crystal & space group & case & theory & computed Eg [eV] & expt. \\
\hline
S1 Sb2 Se2 & P3m1 & at p = 3 GPa & HSE06 & 0.4 & S1 Sb2 Se2 (alloy, Pnma): band gap = 1.25 eV (nanostructure, optical absorption) \\
Ge2 Se1 Te1 & - & freestanding sheet, uniaxial strain of +1% parallel to the shortest primitive vector & HSE06@PBE & 1.2 & - \\
Mg4 S1 Se1 Te2 & Imm2 & - & PBE & 0.9 & - \\
Ge2 Si2 Sn1 & R3m & at p = 2 GPa & r2SCANh & 0.6 & - \\